Computed values

Task: estimate the HSE06 result for GaAlInB2N5 (Cm) (-2.4% biaxial strain in the (001) plane, other dimensions held).
Answer: theoretical band gap 3.35 eV

Q: What does BEEF-vdW give for ordered Rb$_{0.8}$K$_{0.2}$H (R$\bar{3}$m) (-1% equibiaxial strain in (0001))?
A: The volume is 27.3 Å³ per atom.

Task: estimate the PET-MAD-S 1.6 (machine-learned potential) result for BaAuSn (P6$_{3}$/mmc) (-0.75% equibiaxial strain in (11$\bar{2}$0)).
Answer: volume 31.4 Å³ per atom

Q: What does HSE06 give for trigonal AgCl$_6$IrLi$_2$ (P-3m1, no. 164)?
A: The lowest optical phonon at the zone centre (negative if imaginary) is -54.40 cm⁻¹.

Task: estimate the r²SCAN+D3(BJ) result for TaVMoS$_{6}$ (P3m1) (remark: doubtful).
Answer: shear modulus (Hill average) 35.31 GPa, Young's modulus (Hill average) 87.23 GPa, elastic constant C11 206.1 GPa, elastic constant C12 60.88 GPa, elastic constant C13 10.43 GPa and elastic constant C33 49.75 GPa

Q: What does MS-PBEl give for BaSiS3 (C2/m)?
A: The hole mass (harmonic mean over directions) is 1.566 m_e.

Task: estimate the MACE-MPA-0+D3(BJ) (machine-learned potential) result for pseudocubic Si$_{3}$P$_{4}$ (P$\bar{4}$3m) (+0.75% equibiaxial strain in (110)).
Answer: volume 18.3 Å³ per atom

Task: estimate the LDA result for Hg$_{2}$Ge$_{2}$P$_{3}$Sb (C2).
Answer: volume 23.4 Å³ per atom

Q: What does MACE-MPA-0 (machine-learned potential) give for hexagonal niobium diboride (sheared by +1.2% between the [11$\bar{2}$0] and [0001] axes)?
A: The lowest optical phonon at the zone centre (negative if imaginary) is 351.7 cm⁻¹.

Task: estimate the MACE-MPA-0 (machine-learned potential) result for Ba$_{2}$ZrTaO$_{6}$ (P4/mmm).
Answer: elastic constant C44 65.85 GPa, Poisson's ratio (Hill average) 0.284, longitudinal speed of sound in a polycrystal 5.877 km/s, transverse speed of sound in a polycrystal 3.229 km/s and elastic Debye temperature 436.8 K

Experiment gives LiAlSe2 (Pna21) a band gap of 3.6 eV (powder, optical band gap).
Q: What does HSE06 give for lithium aluminum diselenide (I$\bar{4}$2d)?
A: The theoretical band gap is 3.97 eV.

Task: estimate the HSE06 result for Ti$_{4}$MoRu$_{3}$ (P4/mmm) (remark: doubtful: it includes the strain energy of another functional's geometry).
Answer: energy of formation -0.75 eV per atom

In the lab, BeSe (F-43m) shows a highest zone-centre phonon of 501 cm⁻¹ (film, Raman scattering).
Task: estimate the PBEsol result for zinc-blende beryllium selenide (F$\bar{4}$3m) (at a pressure of 20 GPa) (remark: without LO-TO splitting).
Answer: top optical phonon 645 cm⁻¹

Task: estimate the r2SCAN result for LiK$_{2}$Rb$_{2}$F$_{5}$ (C2/m).
Answer: lowest optical phonon at the zone centre (negative if imaginary) -198.0 cm⁻¹, mean electronic relative permittivity 2.014 and long-wavelength refractive index (mean over directions) 1.419

When Zn2SiO4 (willemite, R-3) at ambient pressure is measured, the band gap is 5.4 eV.
Task: estimate the HSEsol result for zinc orthosilicate (I$\bar{4}$2m) (at a pressure of 12 GPa).
Answer: theoretical band gap 4.81 eV

Q: What does HSEsol give for In$_{6}$P$_{3}$As$_{2}$Sb (Pmm2)?
A: The theoretical smallest direct gap is 0.628 eV and the hole mass (harmonic mean over directions) is 0.120 m_e.

Q: What does PET-OMAD-S (machine-learned potential) give for Zn$_{3}$Hg$_{3}$Se$_{5}$Te (P3m1)?
A: The energy of formation is -0.37 eV per atom.

Task: estimate the SCAN result for CaPdAg$_{4}$ (F$\bar{4}$3m) (-0.5% equibiaxial strain in (111)).
Answer: density of states within about 0.2 eV of the Fermi level 0.258 states/eV per atom

Q: What does PET-OMAD-S (machine-learned potential) give for Al$_{2}$TeSe$_{4}$ (I4/m)?
A: The bulk modulus is 24 GPa.

Task: estimate the CAM-B3LYP result for V2MoO8 (Cmm2) (+1% uniaxial strain along [001]).
Answer: theoretical smallest direct gap 5.696 eV

Q: What does r2SCAN give for NaYAs$_{2}$O$_{7}$ (C2) (+2% [100] uniaxial strain, lateral dimensions fixed)?
A: The theoretical band gap is 4.45 eV.

Q: What does PBEsol give for ZrVAl2 (P4/mmm) (on the lattice of TiVAl2)?
A: The resistivity times mean free path, ρλ (in the basal plane) is 11.28 10⁻¹⁶ Ω m² and the resistivity times mean free path, ρλ (along c) is 9.810 10⁻¹⁶ Ω m².

Q: What does HSE06 give for YScSi2 (Amm2) (on the lattice of YScGe2)?
A: The density of states within about 0.2 eV of the Fermi level is 0.446 states/eV per atom and the mean Fermi velocity is 5.286 10⁵ m/s.

Q: What does PET-OMAD-S (machine-learned potential) give for Sn$_{4}$CGe$_{3}$ (P3m1)?
A: The volume is 24.9 Å³ per atom.

Task: estimate the vdW-DF3-opt2 result for ordered In$_{0.2}$Ga$_{0.8}$As (R3m) (remark: doubtful: it includes the strain energy of another functional's geometry).
Answer: energy of formation -0.27 eV per atom

Task: estimate the PET-OMAD-S (machine-learned potential) result for MoTa$_{2}$VC$_{2}$ (Pm).
Answer: bulk modulus 240 GPa

Q: What does SOGGA give for AgIn2Sn2 (Fmm2)?
A: The density of states within about 0.4 eV of the Fermi level is 0.441 states/eV per atom.

Task: estimate the OFR2 result for Sr3SiO (Imma).
Answer: energy of formation -1.40 eV per atom

Task: estimate the r2SCAN result for NaCdSb (P63/mmc).
Answer: volume 28.4 Å³ per atom

Q: What does PBEsol give for Sn9Si (R3m)?
A: The lowest optical phonon at the zone centre (negative if imaginary) is 26.01 cm⁻¹.

Task: estimate the Stillinger-Weber (force field) result for Hg$_{3}$ZnS$_{3}$Se (P3m1).
Answer: bulk modulus 73 GPa

Task: estimate the r²SCAN+D3(BJ) result for BiSbOS$_{2}$ (P4/nmm).
Answer: energy of formation -0.77 eV per atom